Calculated properties

Q: What does r2SCAN meta-GGA give for GeBi2Te4 [I-4m2] (remark: doubtful: it includes the strain energy of another functional's geometry)?
A: The formation energy is -0.1 eV/atom.
Experimentally, GeBi2Te4 (R-3m) has a formation enthalpy of -149.8 kJ/mol (powder, 298 K, EMF of concentration cells).

Task: estimate the r²SCAN+rVV10 result for Ag2CaSiO4 [I-42m] (remark: doubtful: it includes the strain energy of another functional's geometry).
Answer: formation energy -2.0 eV/atom

Q: What does PW91 give for Pb2Si3C5 [P3m1] (remark: doubtful: it includes the strain energy of another functional's geometry)?
A: The formation energy is 0.7 eV/atom.

Task: estimate the GGA-PBE result for BaSrTa2O6 (barium strontium tantalum oxide) [Amm2] (remark: doubtful: it includes the strain energy of another functional's geometry).
Answer: formation energy -2.7 eV/atom

Task: estimate the PET-MAD-S 1.6 (machine-learned potential) result for perovskite sodium magnesium fluoride [Pnma].
Answer: formation energy -3.5 eV/atom
Experimentally, it has a formation enthalpy of -1702 kJ/mol, or -3.527 eV/atom (powder, 298 K, precipitation calorimetry).

Task: estimate the DFT-LDA result for Cd6ZnS7 (cadmium zinc sulfide) [I-4m2].
Answer: formation energy -0.7 eV/atom

Task: estimate the TPSS result for BaSrTi2O6 (BST50) [Fm-3m] (remark: doubtful: it includes the strain energy of another functional's geometry).
Answer: formation energy -3.1 eV/atom

Q: What does GGA-PBEsol give for intermetallic Sr4Sn3 [I-43d] (remark: doubtful: it includes the strain energy of another functional's geometry)?
A: The formation energy is -0.5 eV/atom.

Q: What does GGA-PBEsol give for CaSrAl7Ge (calcium strontium aluminum germanide) [P4mm] (remark: doubtful: it includes the strain energy of another functional's geometry)?
A: The formation energy is -0.2 eV/atom.

Task: estimate the PW91 result for TlCuI3 (thallium copper iodide) [P63/mmc] (remark: doubtful: it includes the strain energy of another functional's geometry).
Answer: formation energy -0.4 eV/atom

Task: estimate the rev-vdW-DF2 result for SiGe2C [P3m1].
Answer: formation energy 0.7 eV/atom

Q: What does DFT-LDA give for Cu2InGaO4 (copper indium gallium oxide) [P-3m1]?
A: The formation energy is -1.4 eV/atom.